Simulation summary

HSE run on As2Ca2Cd (Cmc21) finished: computed smallest valence-to-conduction band gap at the same k-point = 1.556 eV [expt.: band gap = 1.0 eV (UV/vis absorption)]
HSE12 run on (010) Bi2Cs2Pd surface (Cmcm), thickness t = 7.6 Å finished: computed smallest valence-to-conduction band gap at the same k-point = 1.428 eV
SCAN+rVV10 run on ordered MoS1.5Te0.5 (P2/m) finished: computed smallest valence-to-conduction band gap at the same k-point = 1.322 eV
HISS+SOC run on (100) ordered Rb0.2Na0.8I surface (C2/m), thickness t = 13.4 Å finished: computed smallest valence-to-conduction band gap at the same k-point = 4.321 eV
HISS run on (100) Cl2Li surface (P-1), thickness t = 17.5 Å finished: computed smallest valence-to-conduction band gap at the same k-point = 5.084 eV
HISS run on BaMgBiH (P4/nmm), (100) surface, 9.4 Å film finished: computed smallest valence-to-conduction band gap at the same k-point = 1.787 eV
HSE12s run on (001) Br4HgPb2 surface (C2/m), thickness t = 21.7 Å finished: computed smallest valence-to-conduction band gap at the same k-point = 2.477 eV
HSE12s run on ordered GaSe0.5S0.5 (Pm) finished: computed smallest valence-to-conduction band gap at the same k-point = 2.066 eV, hole conductivity effective mass (directional harmonic mean) = 0.411 m0
HISS+SOC run on (001) AuCsSe3 surface (C2/c), thickness t = 3.5 Å finished: computed smallest valence-to-conduction band gap at the same k-point = 3.243 eV
LDA run on (001) ClF2NaSn surface (P21/m), thickness t = 7.7 Å finished: computed smallest valence-to-conduction band gap at the same k-point = 3.824 eV
HISS run on (010) Pb5S2SeTe2 surface (C2/m), thickness t = 8.7 Å finished: computed smallest valence-to-conduction band gap at the same k-point = 1.823 eV
HISS run on (100) GaI5Na4 surface (C2/m), thickness t = 13.1 Å finished: computed smallest valence-to-conduction band gap at the same k-point = 3.928 eV
HSE06+D3(BJ) run on SbScSe2Te (Cm) finished: computed smallest valence-to-conduction band gap at the same k-point = 1.040 eV
rVV10 run on At (Cmce), two-dimensional structure, 3L finished: computed smallest valence-to-conduction band gap at the same k-point = 0.654 eV
HSE run on (110) ordered Sr0.5Ca0.5O surface (P4/mmm), thickness t = 17.4 Å finished: computed smallest valence-to-conduction band gap at the same k-point = 3.670 eV
SCAN run on (100) Br2HK surface (I4/mcm), thickness t = 7.3 Å finished: computed smallest valence-to-conduction band gap at the same k-point = 5.410 eV
rVV10 run on AsSb3Se6 (P21/m), two-dimensional structure, 1L finished: computed smallest valence-to-conduction band gap at the same k-point = 0.621 eV
TASK run on (11-20) Al3As2Ga2Sb3 surface (R3m), thickness t = 6.3 Å finished: computed smallest valence-to-conduction band gap at the same k-point = 0.755 eV
BLYP run on (110) CClO2Pb surface (C2/m), thickness t = 16.6 Å finished: computed smallest valence-to-conduction band gap at the same k-point = 3.331 eV
GW (G0W0 from r2SCAN) run on NaIBr3 (P-1), (100) surface, 11.1 Å film finished: computed smallest valence-to-conduction band gap at the same k-point = 4.212 eV
sX-LDA run on Al2Br3P3Si2 (P31m), two-dimensional structure, 2L finished: computed smallest valence-to-conduction band gap at the same k-point = 2.716 eV
BLYP run on Cs3H2F (Immm), (001) surface, 6.5 Å film (remark: doubtful) finished: computed smallest valence-to-conduction band gap at the same k-point = 2.269 eV
GGA-PBEsol run on (010) ordered Mg0.5Cd0.5Se surface (Cm), thickness t = 8.5 Å finished: computed smallest valence-to-conduction band gap at the same k-point = 2.014 eV
HSE run on K2NaNbSe4 (I-42m) finished: computed smallest valence-to-conduction band gap at the same k-point = 2.386 eV
SCAN run on ordered Bi2S2.5Se0.5 (C2/m) finished: computed smallest valence-to-conduction band gap at the same k-point = 0.815 eV
GW (G0W0 from PBE) run on PtS6Sn2 (R-3), two-dimensional structure, 2L finished: computed smallest valence-to-conduction band gap at the same k-point = 3.104 eV
HSE run on (100) Ba2HfS2Se2 surface (I4/mmm), thickness t = 4.9 Å finished: computed smallest valence-to-conduction band gap at the same k-point = 2.739 eV
sX-LDA run on Ga2Al3AsSb4 (Cm), (010) surface, 6.4 Å film finished: computed smallest valence-to-conduction band gap at the same k-point = 0.669 eV
HSE run on CGe (P-6m2) finished: computed smallest valence-to-conduction band gap at the same k-point = 2.338 eV
GLLB-SC run on (100) ordered Ga0.4Al0.6P surface (C2), thickness t = 12.9 Å finished: computed smallest valence-to-conduction band gap at the same k-point = 1.815 eV
PBEsol+D3(BJ) run on Cd3Hg2SeTe4 (Imm2) (remark: doubtful: the gap is so narrow that the bands may be crossed or inverted) finished: computed smallest valence-to-conduction band gap at the same k-point = 0.032 eV
r²SCAN run on Sc3Ga2N5 (Immm) finished: computed smallest valence-to-conduction band gap at the same k-point = 1.480 eV